1. MoCSi [I4mm, #107]: PBE D(E) averaged from about 0.2 eV below to about 0.2 eV above E_F 0.506 states/eV per atom, mean Fermi velocity ⟨v_F⟩ 4.338 10⁵ m/s
2. LaAgOTe [P3m1, #156]: PBEsol E_f -1.50 eV atom⁻¹
3. Sn3SSe5 [P3m1, #156], -1.5% [0001] uniaxial strain: LDA (remark: doubtful: the gap is so narrow that the bands may be inverted) directionally averaged hole effective mass (harmonic mean) 0.439 m_0
4. zincblende AlAs, external pressure of 2 GPa: PBE orientationally averaged electronic relative permittivity ε_r,∞ 9.354 [measured: AlAs (zincblende, F-43m) at ambient pressure: electronic permittivity = 8.16]
5. Na3Bi [Fm-3m], at 2 GPa: PBEsol lattice constant a 7.394 Å, ρ_calc 4.568 g/cm^3, average nearest-neighbor distance 3.202 Å, avg. NN distance at the Na site (8 neighbors) 3.202 Å [measured: Na3Bi (P63/mmc) at ambient pressure: density = 3.7 g/cm³ (X-ray density)]
6. L10 FePt, external pressure of 20 GPa: WC net magnetization 1.59 μB/atom [measured: FePt (P4/mmm) at ambient pressure: net moment = 1.7 μB/atom]
7. CeFeCoP2 [I-4m2]: PBE calculated band gap 0.00 eV
8. Hf5Zr5Pt6 [Amm2, #38], +1.5% equibiaxial strain in (001): PBEsol D(E) averaged from about 0.4 eV below to about 0.4 eV above E_F 0.980 states/eV per atom, E_strained − E_unstrained 5.883 meV atom⁻¹, half-trace of the in-plane stress tensor (compression negative) 3.350 GPa
9. ZrHf4N5 [I4/m, #87]: PBEsol E_f -1.96 eV atom⁻¹
10. Rb4HCl3 [I4/mmm, #139]: PBEsol ρ_calc 2.789 g/cm^3, average nearest-neighbor distance 3.165 Å, lattice constant a 6.455 Å, c-axis length 25.68 Å
11. NbP [I41md, #109]: PET-MAD-S 1.6 (machine-learned potential) cell volume per atom 16.0 A^3/atom
12. HfZrTiN3 [P-6m2], -1% biaxial strain in the (0001) plane: PBE cell volume per atom 11.0 A^3/atom
13. FeBC [P63mc, #186]: PET-OMat-S (machine-learned potential) E_f 0.07 eV atom⁻¹
14. In4P3As [P-4m2]: SevenNet-l3i5 (machine-learned potential) frequency of the lowest Γ-point optical mode (negative values denote imaginary frequencies) 57.75 1/cm
15. Ti3Co3GeSi2 [P-62m, #189], -1% [1-100] uniaxial strain: PBE net magnetization 0.00 μB/atom
16. BaCaTi2O6 [P4/mmm], -2.4% biaxial strain in the (110) plane: rigid-ion Morse (force field) E_strained − E_unstrained 16.31 meV atom⁻¹, half-trace of the in-plane stress tensor (compression negative) -9.312 GPa